YbPdAl2 (Cmcm)
functional: r2SCAN
permittivity at 633 nm (ε1): -4.1
permittivity at 633 nm (ε2): 14

MnGe (P6/mmm)
functional: r2SCAN
net moment: 1.10 μB per atom
measured: MnGe (cubic B20 (FeSi type), P213): saturation moment per atom = 1 μB (ceramic, high-field magnetisation)

UIr3 (Pm-3m)
functional: r2SCAN
calculated band gap: 0.00 eV
measured: band gap = 0 eV (AuCu3 type, a metal, no gap)

Zr2Ni3Ga (P63/mmc)
functional: r2SCAN
electrons per atom (filled shells, Ga 4p): 2.7
band centre from the Fermi level (filled shells, Ga 4p): -3.30 eV

Na2PuCl5 (Cmcm)
functional: r2SCAN+U
volume: 31.4 Å³ per atom

Ag3MnCl7 (Cm)
functional: r2SCAN
Curie temperature: 105 K
mean field temperature: 140 K
Curie Weiss temperature: 140 K
magnon bandwidth: 45 meV

MnRhPt6 (Fm-3m)
functional: r2SCAN
states at Fermi level with spin-orbit coupling: 1.16 per eV per atom
cohesive energy with spin-orbit coupling: 5.19 eV/atom

La3SnSb (Cmmm)
functional: r2SCAN+rVV10
interband ε2 (3 eV): 12
interband ε2 (5 eV): 8.2